compound  space group  system  method  remark  result  expt.
SrZn  Pnma  -  r2SCAN+rVV10  -  density of states within about 0.4 eV of the Fermi level 0.815 states/eV per atom  -
rock salt tin selenide  Fm-3m  Cu_Sn defect, 1/16 substitution  LAK  doubtful: it includes the strain energy of another functional's geometry  substitution energy -0.65 eV  -
CdSn4Se5  I4/mmm  -  PBEsol  -  lowest optical phonon at the zone centre (negative if imaginary) 11.78 cm⁻¹  -
BiSbSe2Te  R3m  atomically thin sheet, 2-layer stack  rev-vdW-DF2  -  calculated smallest direct gap 0.569 eV  bulk BiSbSe2Te (alloy, R-3m): band gap = 0.26 eV (5 K, onset of infrared transmittance)
Hf3S3Se2Te  Cm  -  HSE06+D3  -  mean spacing of the layers 6.371 Å  -
Nb2MnPd  P4/mmm  Co_Pd defect, 1/8 substitution  r2SCAN+rVV10  -  substitution energy 1.30 eV  -
Ra2TeH2  I4/mmm  -  PBEsol  without LO-TO splitting  highest zone-center phonon 780 cm⁻¹  -
Ti2TaNbC4  Pmmm  V_Ti⁰ defect, calculated in a cell of 32 atoms  r2SCAN  -  density of states within about 0.4 eV of the Fermi level 0.243 states/eV per atom  -
Sr2CaPt7Al2  R-3m  Cd substituting for Al, 25% Cd  r2SCAN  -  lattice constant a 5.598 Å; lattice constant c 25.49 Å; mean distance from the doped site to its 6 nearest neighbours 2.641 Å; change in volume per atom 1.538 %  -
RhAsTe  P213  (001) surface, 12.3 Å film  LDA  doubtful: the gap is so narrow that the bands may be crossed or inverted  calculated band gap 0.09 eV  -
(10-11)-oriented Fe3Ga2 surface  R-3m  slab thickness = 10.1 Å  HSE06  -  density of states within about 0.2 eV of the Fermi level 0.254 states/eV per atom; spin polarisation near the Fermi level 5.69 %; largest spin moment on one atom 3.189 μB  -
Hf3Zr3CoSb2  P-62m  neutral Zr vacancy, 27-atom cell, from the pure elements  MACE-MPA-0 (machine-learned potential)  -  formation energy 2.32 eV  -